| Formula | Symmetry | Case | Method | Remark | Result | experiment |
|---|---|---|---|---|---|---|
| hexagonal VNbC₂ | P6̄m2 | - | DFT (LDA) | - | density of states within about 0.2 eV of the Fermi level 0.490 states/eV per atom; mean Fermi velocity 4.330 10⁵ m/s | - |
| trigonal SnPtS₄ | P3m1 | - | PBE+D3(BJ) | - | bulk modulus 44 GPa | - |
| monoclinic ordered NbAs₀.₇₅P₀.₂₅ | C2 | - | PET-MAD-S 1.6+D3(BJ) (machine-learned potential) | without LO-TO splitting | highest zone-center phonon frequency 349 cm-1 | - |
| rhombohedral ordered CdGe₀.₅Si₀.₅O₃ | R3 | +1.6% uniaxial strain parallel to [0001] | DFT-r2SCAN | - | energy relative to the unstrained cell 1.887 meV/atom; uniaxial stress, positive in tension 3.493 GPa | - |
| cubic scandium nitride | - | +2.25% shear deformation between [110] and [001] | DFT-PBEsol | - | lowest optical phonon at the zone centre (negative if imaginary) 298.1 cm⁻¹ | - |
| orthorhombic FeVO₄ (iron vanadate) | Cmmm | - | DFT-PBEsol | - | net magnetic moment 0.3 μB/atom | - |
| hcp Fe | P63/mmc | +3% uniaxial strain along [11-20] | EAM (force field) | - | lowest optical phonon at the zone centre (negative if imaginary) 112.0 cm⁻¹ | - |
| orthorhombic HfZr₂VN₄ | Pmm2 | - | DFT-r2SCAN | - | density of states within about 0.2 eV of the Fermi level 0.295 states/eV per atom; spin polarisation near the Fermi level 1.32 %; largest spin moment on one atom 2.076 μB | - |
| trigonal ordered W₀.₅Mo₀.₅S₁.₅Te₀.₅ | P3m1 | +1.5% (0001) biaxial strain | PBE+D3(BJ) | - | volume 19 Å³/atom | - |
| Zr₂AlC MAX phase | - | - | DFT-r2SCAN | - | density of states within about 0.2 eV of the Fermi level 0.314 states/eV per atom | - |
| Cr3Si | Pm-3n | +2.25% shear strain between [110] and [001] | DFT-PBEsol | - | density of states within about 0.2 eV of the Fermi level 0.683 states/eV per atom; energy relative to the unstrained cell 2.754 meV/atom; shear stress 3.505 GPa | - |
| P₂Te₂S | - | 2D sheet | DFT-HSE06 | - | ionization energy 4.8 eV | - |
| hexagonal ordered Ti₀.₅Hf₀.₅Ge | P6̄m2 | - | DFT-PBEsol | - | formation energy -0.5 eV/atom | - |
| simple cubic tin | - | - | GFN1-xTB (tight binding) | - | volume 24 Å³/atom | Sn (I41/amd): volume = 27.06 Å³/atom (298 K, diffraction) |
| beta-Sn3N4 | P63/m | started as P63 | DFT-PBE | - | volume 17 Å³/atom | - |
| CuZr2 | I4/mmm | - | rev-vdW-DF2 | - | density of states within about 0.2 eV of the Fermi level 0.607 states/eV per atom | - |